CrVF₄ (space group C2/m) was studied in r²SCAN+rVV10, where its average volume per atom equals 12.5 Å3/atom.

Within DFT (PBE), black orthorhombic CsPbI₃ is found to have an average volume per atom of 50.3 Å3/atom. Measurements on it find a volume of 44.39 Å³/atom (293 K, diffraction).

Within r2SCAN meta-GGA, Ru7B6P (space group P-6) is found to have an average volume per atom of 10.6 Å3/atom.

Sc₂Ir₄PtAlB₂ (space group P4/mbm) was studied in r2SCAN meta-GGA, where its average volume per atom equals 13.4 Å3/atom.

Mg3WO6 (space group R3) was studied in r2SCAN meta-GGA, where its average volume per atom equals 10.5 Å3/atom.

TlLaO2Cl2 (space group P4mm) was studied in r²SCAN+rVV10, where its average volume per atom equals 18.2 Å3/atom.

Gd₃CuAl₅ (space group P6̄2m) was studied in r2SCAN meta-GGA, where its average volume per atom equals 20.7 Å3/atom.

NpNiSi (space group Pnma) was studied in r2SCAN meta-GGA, where its average volume per atom equals 17.0 Å3/atom.

Within r2SCAN meta-GGA, Re2Fe3Si (space group P63/mmc) is found to have an average volume per atom of 12.2 Å3/atom.

Within r2SCAN meta-GGA, GeSi₂O₆ (space group I4̄2m) is found to have an average volume per atom of 18.9 Å3/atom.

Within r²SCAN+U, FeReSiO₇ (space group R3) is found to have an average volume per atom of 16.7 Å3/atom.

Within r2SCAN meta-GGA, Y2SnICl (space group P2/m) is found to have an average volume per atom of 33.5 Å3/atom.